an ordered Al0.5Ga0.5P(11-20) slab [P3m1, trigonal] (9.7 Å thick) was studied in PBE, where its electron affinity equals 3.93 eV.
an ordered Al0.5In0.5N(11-20) slab [R3m, rhombohedral] (9.9 Å thick) was studied in HSE06@PBE, where its electron affinity equals 4.06 eV.
Within PBE, a NaHFCl(11-20) slab [R3m, rhombohedral] (8.1 Å thick) is found to have an electron affinity of 2.30 eV.
a RbO3Cl(11-20) slab [R3m, rhombohedral] (12.1 Å thick) was studied in HSE06@PBE, where its electron affinity equals 0.84 eV.
The (010) surface of HfZrO4 [Pc] (5.2 Å film) was studied in PBE0@PBE, where its electron affinity equals 2.39 eV.
Within HSE06, an ordered Na0.5Li2.5P(11-20) slab [P3m1, trigonal] (10.8 Å thick) is found to have an electron affinity of 2.00 eV.
a NiAs-type magnesium telluride(10-10) slab [P63/mmc, hexagonal] (11.0 Å thick) was studied in LDA, where its electron affinity equals 4.48 eV.
A free-standing 2D crystal of ordered W0.5Mo0.5Se2 [C2/m, monoclinic] (1L nanosheet) was studied in LDA, where its electron affinity equals 3.92 eV.
A free-standing 2D crystal of boron nitride was studied in PBE, where its electron affinity equals 1.14 eV.
a wurtzite magnesium selenide(10-10) slab [P63mc, hexagonal] (14.6 Å thick) was studied in PBEsol, where its electron affinity equals 3.71 eV.
Within HSE06@PBE, a free-standing 2D crystal of monoclinic indium monoselenide (4 monolayers) is found to have an electron affinity of 3.86 eV. Measurements on InSe (layered, R3m) find an electron affinity of 4.45 eV (few layers).
an In6P5As(010) slab [Cm, monoclinic] (18.8 Å thick) was studied in PBE, where its electron affinity equals 4.32 eV.
Within PBE, a B1 calcium sulphide(001) slab (5.6 Å thick) is found to have an electron affinity of 2.20 eV.
a GaAlO3(010) slab [Cc, monoclinic] (8.4 Å thick) was studied in r²SCAN+rVV10, where its electron affinity equals 3.73 eV.
A free-standing 2D crystal of HfSSe [C2/m, monoclinic] (2 monolayers) was studied in HSE06@PBE, where its electron affinity equals 4.78 eV.
a 3C-aluminum nitride(110) slab (9.3 Å thick) was studied in HSE06@PBE, where its electron affinity equals 2.76 eV. Experimentally, AlN (P63mc) has an electron affinity of 1.9 eV.
Within revPBE, a free-standing 2D crystal of W2MoS5Se (remark: doubtful) is found to have an electron affinity of 4.04 eV.
Within PBE, an ordered Zr0.5Ti0.5O2(100) slab [Pmn21, orthorhombic] (5.8 Å thick) is found to have an electron affinity of 3.41 eV.
a GaAlNAs(11-20) slab [P3m1, trigonal] (3.5 Å thick) was studied in LDA, where its electron affinity equals 3.34 eV.
a MgZn2O3(11-20) slab [P3m1, trigonal] (6.5 Å thick) was studied in PBE+D3(BJ), where its electron affinity equals 3.90 eV.
A free-standing 2D crystal of Bi3SbTe6 [Cm, monoclinic] (3 monolayers) was studied in LDA, where its electron affinity equals 4.72 eV.
Within LDA, a free-standing 2D crystal of lead sulphide is found to have an electron affinity of 3.04 eV.
Within RPBE, the (110) face of sphalerite (zinc(II) sulfide) (13.3 Å thick) is found to have an electron affinity of 3.46 eV. As measured, it has an electron affinity of 3.8 eV ((110) face, photoemission ionisation energy minus band gap).
Within LDA, an aluminium niobate(010) slab [Pnc2, orthorhombic] (6.9 Å thick) is found to have an electron affinity of 5.01 eV.